Simulation summary

crystal & symmetry & system & lab value & method & remark & result \\
\hline
W2Mo2STe7 & Pm & +2% uniaxial strain along [100] & - & PBE & - & theoretical minimum direct band gap 0.713 eV \\
VZn$_{3}$ & Pm$\bar{3}$m & (001) in-plane biaxial strain of -3% & - & SevenNet-0 (machine-learned potential) & - & lowest zone-center optical phonon frequency (negative if imaginary) 131.6 cm-1 \\
WSSe & - & freestanding sheet, uniaxially strained by +2% along a shortest lattice vector & - & r2SCAN & - & in-plane strain perpendicular to the loading direction -0.454 % \\
BaSrTi2O6 & Amm2 & -3% biaxial strain in the (001) plane & - & rigid-ion Morse (force field) & doubtful: it relaxed to a cell whose proportions differ from the given one's by over 8% & atomic volume 12.1 A^3/atom \\
Ba$_{2}$ZrPbO$_{6}$ & P4/mmm & under uniaxial strain of -1.5% in the [001] direction & - & PET-OMAD-S+D3(BJ) (machine-learned potential) & - & atomic volume 14.8 A^3/atom \\
LiMoSe$_{2}$ & R$\bar{3}$m & - & - & PBEsol & doubtful: it relaxed to a cell whose proportions differ from the given one's by over 8% & DOS within ~0.2 eV of E$_{F}$ 0.647 states/eV per atom; average Fermi velocity 3.201 10⁵ m/s \\
Ga$_{5}$P$_{2}$Bi$_{3}$ & Imm2 & (100) in-plane biaxial strain of -4.5% & - & PBE & - & longest Bi–neighbour distance in the first coordination sphere 2.716 Å; lattice strain perpendicular to the (100) planes 3.449 % \\
CaZnO$_{2}$ & P$\bar{4}$m2 & (001) in-plane biaxial strain of -1.5% & - & PBEsol & - & lattice strain perpendicular to the (001) planes 4.875 % \\
1T-hafnium diselenide & P$\bar{3}$m1 & - & - & vdW-DF-cx & - & incompressibility 38 GPa \\
SnGeO$_{2}$ & - & freestanding sheet, uniaxially strained by -1.2% along a shortest lattice vector & - & WC & - & conduction band minimum below the vacuum level 2.53 eV \\
HfSnS$_{4}$ & - & freestanding sheet, constrained to the HfSnSe$_{4}$ lattice & - & PBEsol & - & average nearest-neighbour interatomic distance 2.560 Å; thickness between the outermost atoms 2.801 Å; average distance from the S site to its 3 nearest neighbors 2.587 Å \\
K$_{5}$PS$_{4}$Cl$_{2}$ & Amm2 & constrained to the Ag$_{5}$PS$_{4}$Cl$_{2}$ lattice & - & r2SCAN & - & directional harmonic mean hole mass ⟨1/m$_{h}$*⟩⁻¹ 1.179 m0 \\
InAlGe & P6$_{3}$/mmc & - & - & PBEsol & doubtful & DOS within ~0.2 eV of E$_{F}$ 0.414 states/eV per atom \\
Sn (tin) & Fm$\bar{3}$m & - & - & r2SCAN & - & DOS within ~0.2 eV of E$_{F}$ 0.502 states/eV per atom; average Fermi velocity 15.87 10⁵ m/s; elastic stiffness constant C$_{11}$ 49.30 GPa; elastic stiffness constant C$_{12}$ 52.51 GPa; elastic stiffness constant C$_{44}$ 13.92 GPa \\
A-type lutetia & - & (0001) in-plane biaxial strain of +0.75% & unstrained Lu2O3 (I213): volume = 14.02 Å³/atom (diffraction) & LAK & - & atomic volume 13.2 A^3/atom \\
In$_{2}$BSb$_{3}$ & Imm2 & under uniaxial strain of -1.2% in the [001] direction & - & r2SCAN & - & longest B–neighbour distance in the first coordination sphere 2.461 Å; avg. transverse strain ε$_{T}$ 0.400 % \\
Li$_{2}$PbIn & I4/mmm & - & - & PET-MAD-S 1.6 (machine-learned potential) & - & Voigt–Reuss–Hill shear modulus 14.82 GPa; isotropic Young's modulus in the Voigt–Reuss–Hill (VRH) scheme 38.96 GPa; frequency of the highest optical mode at Γ in the computed cell 308.4 cm-1; E$_{rel}$ (reference: P4/mmm ordering, 67% unlike pairs) -1.829 meV per atom; ν$_{VRH}$ 0.315; longitudinal sound velocity v$_{l}$ (polycrystalline) 2.857 km/s \\
Ga2Al2PSb3 & P-4m2 & - & - & MACE-MPA-0 (machine-learned potential) & without LO-TO splitting & highest-frequency Γ mode without LO–TO splitting 312 cm-1 \\
Sr$_{2}$TiNbO$_{6}$ & Fm$\bar{3}$m & under uniaxial strain of +1.5% in the [110] direction & - & RPBE+U & - & DOS within ~0.2 eV of E$_{F}$ 0.213 states/eV per atom \\
TiVGe$_{4}$ & F222 & - & - & PBEsol & - & enthalpy of formation -0.38 eV atom⁻¹ \\
pre-perovskite PbTiO3 & I4/m & -2.25% biaxial strain in the (110) plane & - & PBE & - & theoretical energy band gap 2.52 eV \\
Au2AgIn2 & P3m1 & +3% biaxial strain in the (0001) plane & - & PBE+D3(BJ) & - & atomic volume 20.6 A^3/atom \\
SnGe6Pb & P3m1 & - & - & GFN1-xTB (tight binding) & - & atomic volume 27.1 A^3/atom \\
ScB3N4 & Pmm2 & - & - & PBE+D3(BJ) & - & DOS within ~0.2 eV of E$_{F}$ 0.140 states/eV per atom \\
spinel CdY$_{2}$Se$_{4}$ & - & +1.5% shear deformation between [110] and [001] & - & HSE06@PBE & - & theoretical energy band gap 1.46 eV \\
PtNiGeSi & P2$_{1}$/m & - & - & PET-OMat-S (machine-learned potential) & - & lowest zone-center optical phonon frequency (negative if imaginary) 77.36 cm-1 \\
HfSiO4 & P-6m2 & +1% biaxial strain in the (10-10) plane & unstrained HfSiO4 (amorphous): band gap = 6.0 eV & HSEsol & - & theoretical energy band gap 6.34 eV \\
γ-Nb4N3 & I4/mmm & +3% biaxial strain in the (001) plane & - & SevenNet-0 (machine-learned potential) & - & strain energy 27.67 meV per atom; average in-plane normal stress (+ tensile, − compressive) 11.95 GPa \\
zabuyelite (lithium carbonate) & C2/c & (001) in-plane biaxial strain of +0.8% & unstrained Li2CO3 (C2/c): optical gap = 7.5 eV (roughly, between 7.1 and 7.6 eV by the onset's assumed shape, at 295 K, by reflection electron energy loss spectroscopy) & HSE06@PBE & - & theoretical minimum direct band gap 7.294 eV \\
KTlBr$_{2}$ & P$\bar{3}$m1 & - & - & MACE-MPA-0 (machine-learned potential) & - & Voigt–Reuss–Hill shear modulus 6.08 GPa; isotropic Young's modulus in the Voigt–Reuss–Hill (VRH) scheme 16.60 GPa; elastic stiffness constant C$_{11}$ 26.39 GPa; elastic stiffness constant C$_{12}$ 20.08 GPa; elastic stiffness constant C$_{13}$ 14.93 GPa; elastic stiffness constant C$_{33}$ 31.64 GPa \\
FeSi-type ruthenium monosilicide & - & - & - & PET-MAD-S 1.6 (machine-learned potential) & - & atomic volume 13.1 A^3/atom \\
Mn$_{6}$AgZnN$_{2}$ & P4/mmm & - & - & LDA & - & net magnetization 0.87 μB per atom \\